Na3Cl2Br [P-6m2, hexagonal] was studied in HSE06, where its theoretical lowest direct bandgap equals 5.013 eV.

2H-CuInO2 [P63/mmc, hexagonal] was studied in PBE (remark: doubtful), where its directionally averaged hole effective mass (harmonic mean) equals 2.813 m_0.

Measurements on Mg0.5Zn0.5O (alloy, P63mc) find a band gap of 4.5 eV (film). Within GW (G₀W₀@PBE), ordered Mg0.5Zn0.5O [C2/m, monoclinic] is found to have a theoretical lowest direct bandgap of 3.987 eV.

SiS2 [C2, monoclinic] was studied in PBEsol, where its theoretical lowest direct bandgap equals 2.381 eV.